With r²SCAN, we obtain for Zr3Pt2NiGa3 in P-62m a V/N of 17 Å³/atom.
With r²SCAN, we obtain for GeSi₃ in C2/m, monoclinic (remark: without LO-TO splitting) a maximum zone-center phonon frequency (no LO-TO splitting) of 507 cm^-1. Experimentally, Si0.75Ge0.25 (diamond-type random alloy, Fd-3m) has a highest zone-centre phonon of 502 cm⁻¹ (film, 300 K, Raman scattering).
With GGA-PBEsol, we obtain for CaAl2Te4 in P4/nbm (remark: doubtful) a low-frequency dielectric constant of 14.
With SevenNet-l3i5 (machine-learned potential), we obtain for Cd2BeS2Te in I-4m2 a V/N of 25 Å³/atom.
Calculations on SnGe2 in Pnnm with PET-OMat-S (machine-learned potential) (remark: doubtful: it relaxed to a cell whose proportions differ from the given one's by over 8%; without LO-TO splitting) yield a maximum zone-center phonon frequency (no LO-TO splitting) of 197 cm^-1.
With GGA-PBEsol, we obtain for Ba2AgO2I in R-3m a low-frequency dielectric constant of 9.
Calculations on AuF in I4₁/amd, tetragonal with GGA-PBEsol yield a CBM effective mass of 1.53 m_0.
With BEEF-vdW, we obtain for InYLiCa in F4̄3m, cubic an electronic DOS in a window of about ±0.2 eV centered on the Fermi energy of 0.646 states/eV per atom, a mean magnitude of the group velocity on the Fermi surface of 3.677 10⁵ m/s, a VRH shear modulus G of 25.07 GPa, an E_VRH of 61.20 GPa, a stiffness matrix element C11 of 56.37 GPa and a stiffness matrix element C12 of 26.63 GPa.
With HSE, we obtain for LiNaRb₂Se₂ in P4̄m2, tetragonal a calculated direct gap E_g,dir of 3.279 eV.
With HISS, we obtain for BaCsBr₃ in Pnma, orthorhombic a V/N of 42 Å³/atom.
Calculations on PbAlLa₂ in Amm2, orthorhombic with HSE yield a calculated bandgap energy of 0.0 eV.
With rSCAN, we obtain for InSH in P6̄m2, hexagonal (keeping the LaSH lattice) a calculated bandgap energy of 0.0 eV.
Calculations on V₃C₂Si in P6₃/mmc, hexagonal with r2SCAN+SOC yield a formation enthalpy of -0.6 eV atom⁻¹.
Calculations on AlMnF₅ in Immm, orthorhombic (under biaxial strain of +2.4% in the (100) plane) with HSE (remark: doubtful: two programs disagree under PBEsol) yield a d_max from F to its first coordination shell of 2.082 Å.
With GGA-PBEsol, we obtain for HfSnSe2Te2 in C2/m (remark: without LO-TO splitting) a maximum zone-center phonon frequency (no LO-TO splitting) of 194 cm^-1.
With GGA-PBEsol, we obtain for full-Heusler AlCo₂Cr (under biaxial strain of +2% in the (001) plane) a lowest zone-center optical phonon frequency (negative if imaginary) of 223.0 cm^-1.